Computed values

- monoclinic Cd2MgBeTeSe3 [Cm]: AM05 harmonic mean of the directional hole effective masses 0.328 m0, ΔH_mix relative to BeMgCd2Te4 (P-42m) and BeMgCd2Se4 (P-42m) 13.71 meV/atom
- ScTiFe4 [F-43m]: DFT-r2SCAN (remark: doubtful) mean atomic volume 14.0 Å^3/atom
- quaternary Heusler SnNiCoMn [F-43m], +0.5% (001) biaxial strain: DFT-HSE06 magnetic moment per atom 1.52 μB/atom; vs experiment: unstrained SnNiCoMn (F-43m): saturation moment per atom = 1.2 μB (5 K, magnetisation isotherm to 50 kOe)
- trigonal AgAlSe2 (silver aluminum diselenide) [P3m1], +1.5% strain applied along the [1-100] axis: DFT-PBEsol lowest zone-center optical phonon frequency (negative if imaginary) 50.96 1/cm
- Ru2AlSi [Fm-3m], +1% uniaxial strain along [110]: DFT (LDA) mean density of states in a window of roughly ±0.2 eV centred on EF 0.441 states/eV per atom, Fermi-surface average of vF 5.955 10⁵ m/s
- orthorhombic scandium zinc gallium germanide ScZnGaGe [Pmmm]: DFT-HSE06 computed energy gap 0.00 eV
- trigonal Ti2CrSiC4 [P3m1]: PET-OMat-S (machine-learned potential) lowest zone-center optical phonon frequency (negative if imaginary) 107.9 1/cm
- rhombohedral scandium indium sulfide Sc2In2S [R-3m]: DFT-HSE06 bulk modulus 69 GPa
- orthorhombic intermetallic TiNbNi [Fmmm]: DFT-HSE06 (remark: doubtful: it includes the strain energy of another functional's geometry) E_form -0.21 eV atom⁻¹
- trigonal Zr3PtSSe7 [P3m1]: rVV10 E_form -1.12 eV atom⁻¹
- tetragonal Al4NP2Sb [P-4m2]: DFT-HSE06 bulk modulus 94 GPa
- La2InGa3Al4 [Amm2], +1.6% uniaxial strain along [001], other dimensions held: PBEsol+SOC mean density of states in a window of roughly ±0.2 eV centred on EF 0.512 states/eV per atom